r2SCAN+rVV10 predicts that Ca2BN (C2/m, #12) has a free path beyond which half of the heat is carried at 300 K by the Boltzmann equation in r2SCAN of 58.4 nm and a share of the heat-carrying phonons' scattering that is by four-phonon collisions at 300 K by the Boltzmann equation in r2SCAN of 4.0 %.
HSE06 predicts that SrY2O4 (strontium yttrium oxide) (Pnma, #62) has a calculated least direct gap of 5.31 eV and a calculated band gap with spin-orbit coupling of 5.31 eV. As measured, SrY2O4 (Pnma) has a band gap of 6.1 eV (vacuum-ultraviolet reflectance).
r2SCAN+rVV10 predicts that MgDy4S7 (Cm, #8) has a shear modulus of 42 GPa and a Young's modulus of 107 GPa.
r2SCAN gives PbOsSc2 (P4/mmm, #123) a formation energy of -0.52 eV per atom.
derived from HSE06, and from the Bethe-Salpeter equation (on r2SCAN's bands, from G0W0's gap), with any spin-orbit correction gives Sr3Ge2O7 (I4/mmm, #139) a photon energy of the first bright exciton, with its try's spin-orbit shift of 4.32 eV.
r2SCAN predicts that a (211)-oriented surface of FeNb2B2 (P4/mbm, #127) has a surface energy of 3.20 J/m².
r2SCAN predicts that Al6C3N2 (R-3m) has a formation energy of -0.68 eV per atom.
r2SCAN predicts that InCd2AgBa3 (Cmcm, #63) has a shear modulus of 12 GPa and a Young's modulus of 31 GPa.
Boltzmann equation in the hybrid HSE06+D3 predicts that Sn3Se4 (R-3m) has a share of the lattice thermal conductivity that is tunnelling between modes at 300 K by the Boltzmann equation in HSE06 of 6.74 % and a mean width of the phonons, as a share of their frequency, in HSE06 at 300 K of 2.1 %.
HSE06 gives Bi4Te3S3 (R3m) a calculated least direct gap of 0.76 eV. As measured, Bi2Te1.5S1.5 (alloy, R-3m) has a band gap of 0.2 eV (ARPES at 10-80 K).
r2SCAN predicts that BiCsO2 (C2/c, #15) has an electronic permittivity by r2SCAN of 3.62.
r2SCAN predicts that a (110)-oriented surface of ZrSrNaSbO6 (F-43m, #216) has an ionization energy of 6.65 eV.
r2SCAN+rVV10 predicts that In2F3 (P2_1/c, #14) has a formation energy of -2.21 eV per atom.
linear response in r2SCAN gives ScZrN2 (R-3m) (spin-orbit: if heavy) an electron-phonon coupling λ of 0.54.
strained cells' stresses (r2SCAN+rVV10) predicts that TlBSe3 (Cc, #9) has a longitudinal modulus, as AMSET was given it of 45 GPa.
HSE06 gives NbCs3O4 (Imm2, #44) a calculated least direct gap of 4.76 eV, a calculated band gap with spin-orbit coupling of 4.75 eV, a density of 4.27 g/cm³ and an energy above competing phases of 22 meV/atom.
r2SCAN, with independent particles gives Cd4NaAs3 (R-3m, #166) a film's extinction coefficient k at 365 nm of 2.33 and a film's refractive index n at 365 nm of 3.07.
optB86b-vdW gives Ca3SnSe4 (R-3m) a density of 4.38 g/cm³ and an energy above competing phases of 23 meV/atom.
r2SCAN predicts that the (101) surface of BiCuOSe (P4/nmm) has a surface energy of 0.48 J/m².
Kwant, on bands from HSE06 with spin-orbit coupling gives Bi2Sb2Te3Se3 (R3m) a peak forward tunnelling current of 6.5 log₁₀ of A/cm², a tunnelling resistance at zero bias of -7.7 log₁₀ of Ω cm² and a tunnelling current at a reverse bias of 0.3 V of 7.38 log₁₀ of A/cm².
r2SCAN gives Pt6AuSn (Fm-3m) a magnetic moment of 0.00 μB per atom.
PBEsol predicts that La4SbTe7 (P-4m2, #115) has a magnetic moment of 0.00 μB per atom.
r2SCAN gives Hf3Y4O12 (P-1, #2) an electronic permittivity by r2SCAN of 4.08.
r2SCAN+rVV10 predicts that the (11-24) surface of Ba3BiBO3 (P63/mmc) has a surface energy of 0.77 J/m².
the RPA on the rivals' mixture (on r2SCAN's orbitals) predicts that Ag3Se4Cl (R3m, #160) has an energy above the rivals' mixture by the RPA of 34 meV per atom.
Boltzmann equation in r2SCAN predicts that MnCr2S4 (C2/m) has a share of the lattice thermal conductivity that is tunnelling between modes at 300 K by the Boltzmann equation in r2SCAN of 2.99 % and a mean width of the phonons, as a share of their frequency, in r2SCAN at 300 K of 1.6 %.
r2SCAN+rVV10 gives GdH2Cl (R-3m) a density of 5.45 g/cm³, an energy above competing phases of -21 meV/atom and a cohesive energy of 3.98 eV/atom.
r2SCAN+rVV10 gives LiZr3Te6 (P-31m) a density of 6.04 g/cm³, an energy above competing phases of -1 meV/atom, a cohesive energy of 4.56 eV/atom and a states at Fermi level of 0.36 per eV per atom.
linear response in r2SCAN predicts that InLa2Ge2 (P4/mbm, #127) has an electron-phonon coupling λ in r2SCAN of 0.52.
a calculation of the electrons' pair interaction (RPA screening on LDA's bands) gives Rh3Te8 (R-3, #148) a screened Coulomb repulsion μ of 0.23.
r2SCAN+U+rVV10 gives Mn3K2Br8 (R-3m, #166) a volume of 31.1 Å³ per atom.
r2SCAN with independent particles and HSE06's gap, at long wavelengths gives Na5AsSe4Br2 (Amm2, #38) a long-wave birefringence by independent particles of 0.058 and a long-wave refractive index by independent particles of 1.99.